{"compound": "V2Cd9Ga3", "space_group": "P-3m1", "method": "DFT-PBE", "cell volume per atom [Å3/atom]": 20.9}
{"compound": "Rb2Cs2Se3S3", "space_group": "Cm", "method": "PW91", "cell volume per atom [Å3/atom]": 35.7}
{"compound": "NbWTi2O8", "space_group": "Immm", "system": "uniaxial strain ∥ [100]: +4.5%", "method": "vdW-DF-cx", "cell volume per atom [Å3/atom]": 11.1}
{"compound": "TiWC", "space_group": "P3m1", "method": "SevenNet-l3i5 (machine-learned potential)", "bulk modulus K [GPa]": 226}
{"compound": "GeSi3O8", "space_group": "P2/m", "method": "DFT-PBE", "mean Ge-site bond distance (CN = 6) [Å]": 1.888}
{"compound": "In3Cu5O4", "space_group": "Cm", "system": "at 2.5 GPa", "method": "DFT-PBE", "remark": "doubtful", "electronic DOS in a window of about ±0.4 eV centered on the Fermi energy [states/eV per atom]": 0.206}
{"compound": "TaNbC2", "space_group": "P-6", "system": "under biaxial strain of -3% in the (10-10) plane", "method": "DFT-PBE", "electronic DOS in a window of about ±0.4 eV centered on the Fermi energy [states/eV per atom]": 0.568}
{"compound": "CdSnO3", "space_group": "C2/m", "system": "(001)-plane biaxial strain: -3%, cell clamped out of plane", "method": "DFT (r2SCAN)", "half-trace of the in-plane stress tensor (compression negative) [GPa]": -8.834}
{"compound": "Sr2MoReO6", "space_group": "Fm-3m", "method": "MACE-MPA-0 (machine-learned potential)", "cell volume per atom [Å3/atom]": 13.4}
{"compound": "KAl4O6I", "space_group": "P6/mmm", "method": "DFT-PBEsol", "crystal density [g cm⁻³]": 2.539, "mean nearest-neighbor separation [Å]": 1.999, "lattice parameter a [Å]": 5.755, "unit-cell parameter c [Å]": 8.436, "mean Al-site bond distance (CN = 3) [Å]": 1.681}
{"compound": "NbMn3Ag2C", "space_group": "Fd-3m", "method": "DFT-PBE", "maximum site-projected spin moment [Bohr magnetons]": 3.120}
{"compound": "In8P7As", "space_group": "R3", "system": "-1.2% uniaxial strain along [0001]", "method": "DFT (r2SCAN)", "average lateral strain [%]": 0.316}
{"compound": "Pb3CdSeTe3", "space_group": "Pmmm", "method": "DFT-PBE", "bulk modulus K [GPa]": 44}
{"compound": "FeB4", "space_group": "Pnnm", "experiment": "volume 7.28 Å³/atom (diffraction)", "method": "PET-OMat-S (machine-learned potential)", "cell volume per atom [Å3/atom]": 7.2}
{"compound": "delta-HfN", "experiment": "volume 11.53 Å³/atom (diffraction)", "method": "DFT-PBEsol", "cell volume per atom [Å3/atom]": 11.3}
{"compound": "LaRu3Si2", "space_group": "P6/mmm", "system": "initial symmetry P6/mmm", "method": "DFT-PBEsol", "electronic DOS in a window of about ±0.4 eV centered on the Fermi energy [states/eV per atom]": 0.841}